First-principles data

## gamma-germanium telluride (No. 62)
DFT-PBEsol results
V/N: 26.4 Å^3/atom
observed: GeTe (Fm-3m): volume = 27.16 Å³/atom (diffraction)

## MoTa2V3 (No. 166)
OFR2 results
V/N: 15.2 Å^3/atom

## AgTaCl6 (R-3), -0.75% biaxial strain in the (0001) plane
DFT-PBEsol results
V/N: 23.9 Å^3/atom

## Ir5Pt (No. 65), (001)-plane biaxial strain: +2%
DFT-PBEsol results
V/N: 14.5 Å^3/atom

## CGe (I212121)
DFT (r2SCAN) results
V/N: 12.2 Å^3/atom

## Cu3Zn (I4/mmm)
DFT-PBEsol results
V/N: 11.8 Å^3/atom

## BaS3 (barium trisulfide) (No. 113), (001)-plane biaxial strain: +1%
DFT (LDA) results
V/N: 23.2 Å^3/atom
observed: unstrained BaS3 (P21212): volume = 24.16 Å³/atom (diffraction)

## A15 AuV3 (No. 223), (110)-plane biaxial strain: -0.8%
r²SCAN+SOC results
V/N: 14.0 Å^3/atom
observed: unstrained AuV3 (Pm-3m): volume = 15.57 Å³/atom (diffraction)